compound; space group; case; method; result; experiment
BiCa3N; P6_3/mmc; (10-10) surface plane; r2SCAN+rVV10; surface energy 1.0 J/m2; -
As2Dy2Ni; P6_3/mmc; (10-14) surface plane, spin polarization neglected; r2SCAN meta-GGA; surface energy 1.2 J/m2; -
TaSiAs; P4/nmm; -; r2SCAN meta-GGA; volume 16 Å³/atom; volume = 16.03 Å³/atom (diffraction)
InScZr2; I4/mmm; -; DFT (PBEsol); energy of formation -0.3 eV/atom; -
NiO6TeTi; P312; -; r2SCAN+U; bulk modulus 150 GPa; -
Cu2La3; I4/mmm; -; r2SCAN meta-GGA; "density 6.70 g/cm³; energy above competing phases 45 meV/atom; cohesive energy 4.01 eV/atom; states at Fermi level 0.88 per eV per atom"; -
AlFO; Pnma; -; the Bethe-Salpeter equation for an X-ray absorption spectrum (on r2SCAN's bands); cross-section at the first peak of the O K edge by the Bethe-Salpeter equation 1.56 Mb; -
Ca4GaSi3; Pmm2; -; r2SCAN meta-GGA; "root-mean-square Fermi velocity 5.16 10⁵ m/s; plasma frequency along a 2.58 eV; plasma frequency along b 3.34 eV; plasma frequency along c 0.60 eV"; -